Computed values

PET-OMat-S (machine-learned potential) gives the Fe-Ni compound FeNi₄ (Immm) (biaxial ε∥ = +1.5%, (100) plane) a lowest zone-center optical phonon frequency (negative if imaginary) of 113.3 cm-1. HSE06 gives the Nb-Cu-Au-Zn compound Nb₃CuAu₂Zn₆ (Cmmm) (-3.6% uniaxial deformation along [010]) (remark: doubtful) a strain-induced change in total energy of 4.689 meV per atom. r2SCAN gives Y₃PS₂ (P3̄m1) a N(E) within ~0.4 eV of EF of 0.366 states/eV per atom and a maximum zone-centre phonon frequency ω_max of the modelled cell of 326.7 cm-1. WC predicts that L12 FeCu₃ (Pm3̄m) (remark: not the ground state) has an E_form of 0.23 eV/atom. HISS gives the Hf-W-In compound Hf₂WIn (P4/mmm) (remark: without LO-TO splitting) a maximum zone-center phonon frequency (no LO-TO splitting) of 182 cm-1. r²SCAN+rVV10 predicts that germanium monophosphide (P3̄m1) has a calculated density of 3.961 g/cc, a ⟨dNN⟩ of 2.342 angstrom, a unit cell dimension a of 3.636 angstrom and a ⟨d⟩ from the Ge site to its 4 NNs of 2.368 angstrom. When GeP (tetragonal high-pressure phase (distorted NaCl), quenched, I4mm) is measured, the density is 4.9 g/cm³ (X-ray density). PBEsol gives Co₂SbAsTe₂ (P2₁) a Debye temperature derived from elastic moduli of 384.8 K. r2SCAN gives half-Heusler MgPtSb (biaxial ε∥ = -0.5%, (110) plane) a calculated density of 9.139 g/cc, a ⟨dNN⟩ of 2.716 angstrom, a minimum first-shell distance around Sb of 2.716 angstrom, a longest Sb bond length in the first coordination shell of 2.724 angstrom and an out-of-plane strain ε⊥ for the (110) orientation of 0.478 %. HSE06 gives ordered Mg₂In₀.₅Ga₀.₅AsN₄ (Pm) (constrained to the Mg₄InGaSb₂N₈ lattice) a calculated lowest direct bandgap of 2.717 eV. PBEsol predicts that EuAgSeF (P4/nmm) (+3% uniaxial deformation along [110]) (remark: without LO-TO splitting) has a maximum zone-center phonon frequency (no LO-TO splitting) of 276 cm-1. r²SCAN+D3(BJ) predicts that BaSrMg4 (F-43m) has a calculated Eg of 0.00 eV. r2SCAN gives Sc₃PS₂ (Immm) an E_form of -2.06 eV/atom. r2SCAN predicts that BaSrBi2O2Te3 (Cm) (on the lattice of BaSrBi2O2Se3) (remark: without LO-TO splitting) has a maximum zone-center phonon frequency (no LO-TO splitting) of 517 cm-1. optB88-vdW predicts that orthorhombic stannous selenide (Pnma) (strained +4.5% in shear between [010] and [100]) has a strain-induced change in total energy of 0.965 meV per atom and a τ of 0.252 GPa. r²SCAN+SOC gives Ba3MgZn2Cu6 (C2/m) a calculated Eg of 0.00 eV. HSE06 gives the Sr-Pt-Cd compound SrPt₂Cd₃ (P6/mmm) a lowest zone-center optical phonon frequency (negative if imaginary) of 58.85 cm-1. M06 gives Ba₂ScO₃Cl (P4/nmm) a calculated Eg of 5.58 eV. HSE06+D3(BJ) predicts that tantalum selenide (Ta₂Se) (P4/nmm) ([100] axis strained by +2.4%, remaining dimensions unchanged) has a calculated Eg of 0.00 eV. Experimentally, unstrained Ta2Se (P4/nmm) has a band gap of 0 eV (a metal, no gap). TPSSh predicts that Ga₂BP₃ (P3m1) (-2.25% equibiaxial strain in (0001), other strain components zero) has a calculated lowest direct bandgap of 1.789 eV. rev-vdW-DF2 gives VSn2S3Se3 (R3) (remark: without LO-TO splitting) a maximum zone-center phonon frequency (no LO-TO splitting) of 364 cm-1. r2SCAN gives the Zr-Pt-Sn compound ZrPtSn (F4̄3m) (+3% uniaxial deformation along [001]) (remark: without LO-TO splitting) a maximum zone-center phonon frequency (no LO-TO splitting) of 193 cm-1. r²SCAN+D3(BJ)-ATM gives oxalonitrile (Pbca) (at 4 GPa) a volume of 12.8 Å3/atom. OFR2 gives PdAuIn2 (Fm-3m) a calculated Eg of 0.00 eV. GFN1-xTB (tight binding) predicts that ordered Si₀.₅Ge₀.₂₅Sn₀.₂₅ (Cm) ([010] axis strained by -1.5%, remaining dimensions unchanged) (remark: without LO-TO splitting) has a maximum zone-center phonon frequency (no LO-TO splitting) of 479 cm-1. HSE06 predicts that Zr3PtAl3Si2 (P-62m) (remark: without LO-TO splitting) has a maximum zone-center phonon frequency (no LO-TO splitting) of 374 cm-1. r2SCAN predicts that HfZrCo2Zn (Imm2) (+2.25% uniaxial strain along [010], other dimensions held) (remark: without LO-TO splitting) has a maximum zone-center phonon frequency (no LO-TO splitting) of 241 cm-1. r2SCAN predicts that molybdenum ruthenium silicide (MoRu₂Si) (P4/mmm) has a calculated density of 10.05 g/cc, a ⟨dNN⟩ of 2.547 angstrom, a unit cell dimension a of 2.862 angstrom, a cell length c of 6.575 angstrom and a ⟨d⟩ from the Mo site to its 12 NNs of 2.783 angstrom. HSE06 predicts that BaW2O6 (C2/m) has a unit cell dimension a of 5.091 angstrom, a length of lattice vector b of 8.858 angstrom, a cell length c of 6.040 angstrom, a calculated density of 7.355 g/cc, a ⟨dNN⟩ of 1.980 angstrom and an interaxial angle β in the conventional cell of 94.89 degrees. PBEsol predicts that strontium silver magnesium phosphide (Sr₃Ag₂Mg₂P₄) (P3̄m1) (biaxial ε∥ = -2%, (101̄0) plane) has a strain-induced change in total energy of 7.181 meV per atom and an average in-plane stress (σxx + σyy)/2 (tensile > 0) of -2.619 GPa. r2SCAN predicts that the Y-Cu-Ag-Sn compound Y₂CuAgSn (Amm2) (at 4 GPa) has a longest Ag bond length in the first coordination shell of 2.998 angstrom and a (V − V0)/V0 of -4.754 %. r2SCAN gives TaB2 (I41/amd) a N(E) within ~0.2 eV of EF of 0.290 states/eV per atom, a polarization-averaged intraband plasma energy of 8.904 eV, an in-plane Drude plasma frequency of 9.095 eV, a Drude plasma energy ħω_p along the c axis of 8.508 eV, an orientationally averaged ρλ figure of merit of 6.094 10⁻¹⁶ Ω m² and a basal-plane ρλ of 5.836 10⁻¹⁶ Ω m². PBEsol predicts that Cs2KI3 (P-3m1) has a lowest zone-center optical phonon frequency (negative if imaginary) of 33.93 cm-1, an orientationally averaged electronic relative permittivity εr,∞ of 2.914, a n_avg (long-wavelength limit, mean over directions) of 1.707 and a birefringence Δn (ne − no) of 0.009.